Calculated properties

Crystal  Space group  Method  Remark  Atomic volume [Å³/atom]  experimental value
Pt3Rh  R-3m  r²SCAN  -  15  -
Al2GaP3  Cc  PET-OMAD-S (machine-learned potential)  -  20  -
Ni2RhSc3SiGe2  Amm2  PET-OMat-S (machine-learned potential)  -  16  -
Bi2Ba2O2Te3  C2/m  PBEsol  -  29  -
In2AgPSe2  I-4m2  PBEsol  -  27  -
In5GaP6  Pm  r²SCAN  -  25  -
TiPo  P63/mmc  LDA  -  22  volume 22.66 Å³/atom (diffraction)
Pd2Ni3Fe3  Cmmm  EAM (force field)  -  12  -
Mg2SeTe  I-42d  PBEsol+D3  -  29  -
Ga2Y6Se9S3  P1  HSE06  -  25  -
α-IrV  -  r²SCAN  -  14  volume 13.67 Å³/atom (diffraction)
dinickel germanide (Ni2Ge)  P-62m  SOGGA  -  11  -
Sn2CdS3  Imm2  r²SCAN+rVV10  -  25  -
Y2ZrP3  I4/mmm  PET-OMat-S (machine-learned potential)  -  21  -
AgPSe  Pnma  PET-OMat-S (machine-learned potential)  -  23  -
Pd5Zn6  C2/m  r²SCAN  -  15  -
Ca2LaSbO6  P21/c  r²SCAN  -  14  -
RuYO3  Pnma  PBEsol  -  11  -
Hg2Cd2BeS5  P1  PBEsol  -  22  -
Bi2O2S  Pnnm  MACE-MPA-0 (machine-learned potential)  -  18  -
Sr3CaO4  Pm-3m  HSE06  -  16  -
AuAsTe  C2/m  r²SCAN  -  26  -
BiCaSe2Br  C2/m  PBEsol  -  29  -
La3Li3Bi2Sb2  I-4  r²SCAN  -  26  -
AlMo  P4/nmm  TM  -  15  -
Rh8Cr  I4/mmm  PET-OMat-S (machine-learned potential)  -  14  -
Fe3VSc4O12  P-1  PBEsol  doubtful  9  -
Rh3W  Pmmn  r²SCAN  -  14  Rh3W (P63/mmc): volume 14.00 Å³/atom (diffraction)
IrCo3Ti4As4  P-43m  r²SCAN  -  15  -
NiBa2F6  P-3m1  r²SCAN  -  14  -
BaTeS3  Pnma  PET-MAD-S 1.6 (machine-learned potential)  -  29  -
CuLi3Cl4  R3m  r²SCAN  -  20  -